Compound, Space group, Case, experiment, Theory, Remark, Result
PdSe6Cl2, P21/c, -, -, DFT (r2SCAN), -, electronic dielectric permittivity ε_el (r2SCAN meta-GGA) 7.07
NiCr2O6, P42/mnm, -, -, r2SCAN+U, -, net magnetization 0.44 Bohr magnetons per atom
paraelectric SbSI, Pnma, -, volume = 29.73 Å³/atom (diffraction), rev-vdW-DF2, -, average volume per atom 29.9 Å3/atom
RbCrCl3, I4/mcm, -, -, r2SCAN+U, -, average volume per atom 25.5 Å3/atom
Ba5Mg2Th2O11, I4/mmm, start: r²SCAN, -, G0W0@r2SCAN, -, G0W0-corrected r2SCAN minimum direct band gap 4.11 eV; energy of the minimum direct gap above E_g in r²SCAN-based G₀W₀ 0.15 eV
CsV2O5, Pna21, -, -, r2SCAN+U, the magnetic order is undecided, max. atomic moment 0.75 μB; net magnetization 0.09 T
rubidium phosphide, Fm-3m, -, -, hybrid DFT (HSE06), -, computed band gap 1.23 eV
defect chalcopyrite cadmium aluminum selenide, -, -, "optical gap = 2.95 eV (assuming a direct transition, at room temperature, by optical transmittance and reflectance, on a single crystal)", hybrid DFT (HSE06), -, computed E_g (direct) 3.09 eV
Y2Cu2TeSe3, Cm, -, -, hybrid DFT (HSE06), -, average volume per atom 24.9 Å3/atom
NiAlBO4, Imma, -, -, r2SCAN+U, -, max. atomic moment 1.63 μB; net magnetization 0.00 T; min(E_non-FM) − E_FM -9 meV per magnetic atom
strontium carbonate, R32, -, "SrCO3 (strontianite, Pnma): density = 3.72 g/cm³ (specific gravity)", DFT (PBE), -, crystal density 3.29 g/cm³; energy relative to competing phases 32 meV atom⁻¹; cohesive energy of the solid 6.03 eV atom⁻¹
AIS, Cm, -, AgInS2 (R-3m): volume = 19.76 Å³/atom (diffraction), DFT (PBE), -, average volume per atom 51.4 Å3/atom